Formula & Symmetry & System & expt. & Functional & Remark & Result \\
\hline
Al2GaInN4 & I-4, no. 82 & +2.4% [100] uniaxial strain & - & PBE0@PBE & - & theoretical bandgap 4.0 eV \\
B2 TaRu & - & - & a = 3.187 Å (diffraction); TaRu (L1_0, P4/mmm): density 14.83 g/cm³ & r2SCAN & - & calculated density 14.85 g cm⁻³; mean NN distance 2.736 Å; lattice constant a 3.159 Å; avg. NN distance at the Ta site (8 neighbors) 2.736 Å \\
CdRbF3 & Pm-3m, no. 221 & - & - & PBE & doubtful & directional harmonic mean hole mass ⟨1/m_h*⟩⁻¹ 1.102 m_e \\
ZrHfN & Pmn21, no. 31 & - & - & PBEsol & - & electronic density of states at the Fermi level N(E_F) 0.474 states/eV per atom \\
Ga2AsSb & P3m1, no. 156 & keeping the In2AsSb lattice & unstrained GaAs0.5Sb0.5 (alloy, F-43m): band gap 0.81 eV & LDA & - & theoretical bandgap 0.0 eV \\
TiAl & P-6m2 & at 8 GPa & - & MEAM (force field) & without LO-TO splitting & maximum zone-center phonon frequency (no LO-TO splitting) 475 cm^-1 \\
TaTiSiGe & Pmm2, no. 25 & - & - & PBEsol & - & electronic DOS in a window of about ±0.2 eV centered on the Fermi energy 0.499 states/eV per atom \\
FeCsSe2 & Immm, no. 71 & magnetic moments reversed on every other (100) plane & - & PBE & - & maximum site-projected spin moment 2.940 Bohr magnetons; total energy with respect to the ferromagnetically initialised solution -360.4 meV per Fe atom \\
Ni4Ti4GeSi3 & Pm, no. 6 & - & - & MACE-MPA-0 (machine-learned potential) & - & shear modulus (VRH average) 82.67 GPa; E_VRH 211.6 GPa \\
ZrTiPb2O6 & P4/mmm, no. 123 & - & - & PBEsol & - & theoretical E_g^dir 1.622 eV \\
TiZrO4 & P-4m2, no. 115 & at a pressure of 20 GPa & - & PBE & doubtful & CBM effective mass 0.95 m_e \\
Pt3Pd3FeMn & P2/m, no. 10 & - & - & revTPSS & - & electronic DOS in a window of about ±0.2 eV centered on the Fermi energy 0.746 states/eV per atom; spin polarization around the Fermi energy -2.33 %; maximum site-projected spin moment 3.771 Bohr magnetons \\
27R-SiC & - & (0001) in-plane biaxial strain of +1% & unstrained SiC (27-layer polytype, R3m): volume 10.34 Å³/atom (diffraction) & PET-OMat-S (machine-learned potential) & - & cell volume per atom 11 Å³ per atom \\
MgZnO2 & P4/mmm & -3% uniaxial strain along [110] & - & PBEsol & - & strain energy 6.166 meV atom⁻¹; uniaxial stress (+ tensile, − compressive) -7.046 GPa \\
AgNaO & I4/mmm, no. 139 & -2% [001] uniaxial strain & - & PBE & - & lowest ω_opt(Γ) (< 0 if imaginary) 57.40 cm^-1; relative permittivity ε_r (electronic contribution, averaged over directions) 4.501; directionally averaged long-wavelength refractive index 2.122 \\
LaRhGe3 & I4mm & -1.5% biaxial strain in the (110) plane & - & optB88-vdW & - & cell volume per atom 21 Å³ per atom \\
W & P63/mmc & - & W (Im-3m): volume 15.85 Å³/atom (diffraction) & r2SCAN & - & cell volume per atom 16 Å³ per atom \\
InAl2N2As & I-4m2 & - & - & rev-vdW-DF2 & - & E_form -0.5 eV atom⁻¹ \\
Li2Na2OSe & R3m, no. 160 & at a pressure of 6 GPa & - & HSE06@PBE & - & theoretical bandgap 2.9 eV \\
Mg2CaSb2 & P-3m1, no. 164 & -0.5% [11-20] uniaxial strain & unstrained Mg2CaSb2 (Al2CaSi2 type, P-3m1): density 3.95 g/cm³ (direct density measurement); unstrained Mg2CaSb2 (P-3m1): a = 4.649, c = 7.561 Å (polycrystal, powder X-ray diffraction) & PBE & - & lattice constant a 4.688 Å; length of lattice vector c 7.591 Å; calculated density 3.830 g cm⁻³; mean NN distance 2.946 Å; shortest bond length from Ca to its first coordination sphere 3.273 Å; maximum distance from Ca to its first-shell neighbors 3.283 Å \\
MgPbO2 & - & sheet, +3% biaxial strain in its plane & - & PBE0@PBE & - & theoretical bandgap 4.3 eV \\
Al2MnMoHf2 & Amm2, no. 38 & - & - & PBE & - & maximum distance from Mo to its first-shell neighbors 3.055 Å \\
TiHfPb2O6 & Fm-3m, no. 225 & - & - & PBEsol & - & theoretical E_g^dir 2.458 eV \\
FeNaKF4 & I4mm, no. 107 & - & - & SevenNet-l3i5+D3(BJ) (machine-learned potential) & - & cell volume per atom 15 Å³ per atom \\